Calculated properties

1. indium antimonide, (110) facet, 9.4 Å film: r²SCAN+rVV10 electron affinity χ 3.88 eV [observed: electron affinity = 4.59 eV (single crystal, (110) face, photoelectric threshold minus gap)]
2. alpha-lead(II) oxide: rev-vdW-DF2 cell volume per atom 20.5 Å3/atom [observed: volume = 19.65 Å³/atom (30 K, diffraction)]
3. beta-beryllium oxide, lithium atom occupying a beryllium lattice site, 1 in 16: r2SCAN total magnetic moment per cell 1 μB, maximum site-projected spin moment 0.188 μB
4. CuPt-ordered In2SbAs (space group R3m), (11-20) surface, 9.1 Å film: HSE06+D3(BJ) ionization potential 5.09 eV
5. hexagonal InGaO$_{3}$, (10$\bar{1}$0) facet, 11.5 Å film: HSE06 calculated direct band gap 2.641 eV [observed: bulk InGaO3 (β-Ga2O3 type, C2/m): band gap = 3.3 eV (approximate)]
6. MgZnGe2O6 (space group R3): PBE B$_{0}$ 158 GPa
7. monoclinic ordered Hg$_{0.4}$Zn$_{0.6}$S$_{0.4}$Te$_{0.6}$ (space group Cm), neutral sulfur vacancy (next to 4 Hg), 30-atom cell: HSE06 calculated E$_{LUMO}$ − E$_{HOMO}$ 0.000 eV
8. rhombohedral ordered Mg$_{0.5}$Zn$_{0.5}$O (space group R$\bar{3}$m), (11$\bar{2}$0) facet, 9.0 Å film: PBEsol ionization potential 4.86 eV